formula; symmetry; system; expt.; theory; remark; mean atomic volume [A^3/atom]
MnRu₂Al₃; P4/mmm; -; -; HSE06; doubtful; 13.8
Pb₅HgSe₆; C2/m; -; -; r²SCAN; -; 28.6
Co₄PtRh₃; R3m; at 10 gigapascals; -; PBEsol; -; 12.0
ordered Mn₂Ga₀.₅Al₀.₅; Cmmm; -; -; r²SCAN; -; 11.3
FeIr₃; Pm-3m; +0.75% [110] uniaxial strain; -; PET-OMat-S (machine-learned potential); -; 14.0
TiMoTaC₃; C2/m; -; -; r²SCAN; -; 10.5
Sc₅Ir₆Al; Immm; -; -; r²SCAN; -; 16.0
EuAgAl₃; I4mm; -; -; PBEsol+U; -; 20.8
Cs₃ScF₆; Fm-3m; -; -; HSE06; -; 22.8
Cu₂SO₄; P2/c; -; -; r2SCAN+D3(BJ); -; 12.5
C₅H₂BrI₂N; P2₁/c; -; volume 18.93 Å³/atom (299 K, diffraction); rVV10; -; 18.0
Na₂MnSnSe₄; I-4; -; -; LDA; -; 26.7
Pb₄HgTe₅; I4/mmm; (001)-plane biaxial strain: +2%; -; r²SCAN; -; 34.9
KIrSe₂; R-3m; -; -; LDA; -; 21.7
AlB₃N₄; Amm2; -; -; PBEsol; -; 7.3
Ti₄Nb₄Mo₄CoCu₃; P-43m; -; -; PBEsol; -; 15.0
Fe₂Pd₂Ni₃; C2/m; (001)-plane biaxial strain: -0.8%; -; EAM (force field); -; 12.3
SrAg₂Pb₂; P4/nmm; -; -; r²SCAN; -; 27.6
BaCo₂Ga₅; Immm; -; -; r²SCAN; -; 18.6
Y₄CuZnGa₂; R-3m; -; -; r²SCAN; -; 22.3
cubic Laves phase ZrFe₂; -; (001)-plane biaxial strain: -1.5%; unstrained ZrFe2 (Fd-3m): volume 14.83 Å³/atom (diffraction); SevenNet-0 (machine-learned potential); -; 14.4
Ti3Nb3Ge4; Amm2; -2% biaxial strain in the (001) plane; -; SevenNet-l3i5 (machine-learned potential); -; 16.4
rhombohedral Lu₆MoO₁₂; R-3; -; -; HSE06; -; 12.9
Lu₅BiTe₄; Immm; -; -; HSE06; -; 27.9